Computed values

Compound & Symmetry & Case & Method & Theoretical smallest direct gap [eV] & measured \\
\hline
monoclinic InAlO3 (indium aluminum oxide) & C2/m, No. 12 & (100) facet, 12.6 Å thick & DFT-PBEsol & 2.592 & - \\
rhombohedral GaAlO3 (gallium aluminum oxide) & R-3, No. 148 & (11-20) facet, 9.8 Å thick & HSE06@PBE & 4.080 & GaAlO3 (alloy, R-3c): band gap 6.45 eV (film, XPS energy-loss onset) \\
monoclinic In2SeS & P21/m, No. 11 & - & HSE06@PBE & 1.839 & - \\
wurtzite InAs & P63mc, No. 186 & - & HSE03 & 0.347 & InAs (wurtzite, P63mc): band gap 0.48 eV (nanostructure, 10 K, polarized photocurrent spectroscopy) \\
trigonal PbBr2 (lead bromide) & P3m1, No. 156 & - & HSE06@PBE & 3.308 & PbBr2 (Pnma): band gap 4.23 eV (from exciton spectrum) \\
monoclinic Y2Sc2InN5 (yttrium scandium indium nitride) & C2/m, No. 12 & (100) facet, 19.2 Å thick & DFT-HSE06 & 1.050 & - \\
rhombohedral ZnCdSe2 (zinc cadmium selenide) & R3m, No. 160 & (11-20) facet, 8.3 Å thick & DFT-PBEsol & 1.565 & bulk ZnCdSe2 (alloy, F-43m): band gap 2.1 eV (experimental value quoted from Adachi's 2009 compilation) \\
α-As2Se3 & - & two-dimensional (2D) nanosheet, 2-layer slab & r²SCAN+rVV10 & 2.002 & bulk As2Se3 (phase not stated): smallest direct gap 2.0 eV (single crystal, 300 K, optical absorption) \\